DFT-r2SCAN run on CsTlCl3 in Fm-3m, under uniaxial strain of -1% in the [110] direction finished: crystal density = 4.248 g/cm3, mean nearest-neighbour (NN) spacing = 2.903 angstrom, smallest first-neighbour distance of chlorine = 2.604 angstrom, d_max from Cl to its first coordination shell = 2.976 angstrom, mean transverse strain ε_trans = 0.415 %
PBE+D3(BJ) run on W2S3Se in P3m1, -2.4% biaxial strain in the (0001) plane finished: lattice parameter a = 3.108 angstrom, cell length c = 12.39 angstrom, crystal density = 8.694 g/cm3, mean nearest-neighbour (NN) spacing = 2.416 angstrom, smallest first-neighbour distance of selenium = 2.516 angstrom, d_max from Se to its first coordination shell = 2.516 angstrom
PBE+D3(BJ) run on ordered InTe0.5Se0.5 in R3m (remark: doubtful: the gap is so narrow that the bands may be crossed or inverted) finished: calculated bandgap = 0.03 eV
RPBE+D3 run on antifluorite Li2Se in Fm-3m finished: volume = 17.3 Å^3/atom; vs observed: volume 18.05 Å³/atom (diffraction)